FeO2Br (C2/m), on the lattice of FeO2I | optPBE-vdW | largest atomic spin magnetic moment 3.704 μ_B
IrAlF6 (R-3) | HSE06 | E_f -2.6 eV/atom
tetragonal Sc₃Ru₂Ga (P4/mmm), -1% (001) biaxial strain | r²SCAN | εzz (z normal to the (001) plane) 0.971 %
La3Cr2N6 (I4/mmm), spins alternating (100) planes | MS-PBEl | calculated VBM–CBM gap 0.0 eV
hexagonal Ba₂PbBr₃I₃ (P6̄) | PBEsol | atomic volume 34 Å³/atom
monoclinic CaAu₂GeS₂Se₂ (C2), -2.4% (100) biaxial strain | TASK | calculated VBM–CBM gap 2.3 eV
hexagonal Ga₂TeS (P6̄m2), P3m1 ordering, 0% unlike pairs | HSE06+D3 | energy difference ΔE with respect to the P3̄m1 arrangement having 0% dissimilar-atom pairs -0.421 meV/atom
orthorhombic Mg₃Sn₅ (Pmmm), using the In₃Sn₅ cell parameters | MS-PBEl (remark: doubtful) | density of states N(E) averaged over approximately EF ± 0.2 eV 0.438 states/eV per atom
monoclinic ScYSe₃ (P2₁/m) | r²SCAN | atomic volume 27 Å³/atom
rhombohedral KRuBi₂O₆ (R3) | PBEsol (remark: doubtful) | largest atomic spin magnetic moment 0.858 μ_B
MgAgGaSe3 (Cm) | r²SCAN | calculated minimum direct band gap 0.779 eV
chalcopyrite-type zinc tin antimonide, -2% (110) biaxial strain | HSE06 | εzz (z normal to the (110) plane) 1.283 %
tetragonal Sr₂SnMg₂Se₅ (I4mm) | MACE-MPA-0 (machine-learned potential) | E_f -1.3 eV/atom
hexagonal Ir₇Pd₂ (P6̄2m), using the Ni₇Pd₂ cell parameters | PET-OMat-S (machine-learned potential) | Hill shear modulus 209.8 GPa | Hill-averaged Young's modulus 576.1 GPa | C11 1108 GPa | C12 676.4 GPa | C13 506.1 GPa | C33 1225 GPa
orthorhombic Ti₂FeCo₂ (Immm) | PBEsol | E_f -0.2 eV/atom
InGa2TeSe2 (P3m1) | M06-HF | calculated minimum direct band gap 5.523 eV
rhombohedral Mn₄GaPb₃ (R3) | PBEsol | magnetization M 1.3 μ_B/atom
orthorhombic Cs₂AuBi (Cmcm), -1.5% (100) biaxial strain | PBEsol (remark: doubtful) | electron effective mass 0.68 m₀
ZrS2 (P63mc) | HSE06+D3 | atomic volume 23 Å³/atom
trigonal LuTiTaO₆ (P3̄1c) | SevenNet-0 (machine-learned potential) | E_f -3.2 eV/atom
NiAl3 (Pmmm), -1.6% biaxial strain in the (010) plane | HSE06 | calculated VBM–CBM gap 0.0 eV; vs measured: unstrained NiAl3 (Pnma): band gap 0 eV (metallic, no gap)
orthorhombic Sc₂TiN₃ (Cmmm) | HSE06 | density of states N(E) averaged over approximately EF ± 0.4 eV 0.176 states/eV per atom
rhombohedral Ag₃CuSe₂ (R32) | HSE06 | calculated VBM–CBM gap 0.5 eV
cubic Mn₃Pt (Pm3̄n) | SevenNet-l3i5 (machine-learned potential) | E_f -0.1 eV/atom
trigonal Ca₂Al₂Te₅ (P3̄m1), +0.8% (0001) biaxial strain | HSE06+D3 | εzz (z normal to the (0001) plane) -0.500 %
tetragonal Pt₆AlIn (I4/mmm) | r²SCAN | density of states N(E) averaged over approximately EF ± 0.4 eV 0.615 states/eV per atom
cubic platinum(II) oxide (Fm3̄m) | OFR2 | atomic volume 12 Å³/atom; vs measured: PtO (P42/mmc): volume 12.34 Å³/atom (diffraction)
IrCu (Pm-3m) | r2SCAN+SOC | density of states N(E) averaged over approximately EF ± 0.2 eV 0.906 states/eV per atom | largest atomic spin magnetic moment 0.709 μ_B | max. abs. orbital moment on a single atom 0.162 μ_B
orthorhombic GeAsSe (Pnna) | TPSSh | calculated VBM–CBM gap 2.2 eV
CsMnBr3 (P63/mmc), +2% biaxial strain in the (0001) plane | PBEsol (remark: not the ground state) | εzz (z normal to the (0001) plane) -0.543 %
cubic C₁₂O₁₂Ru₄S₄ (I4̄3m), pressure: 1.5 GPa | TASK (remark: doubtful) | electron effective mass 3.96 m₀
rhombohedral RuNi₃Rh₃Al (R3m) | SevenNet-0 (machine-learned potential) (remark: without LO-TO splitting) | highest Γ-point phonon frequency 270 cm⁻¹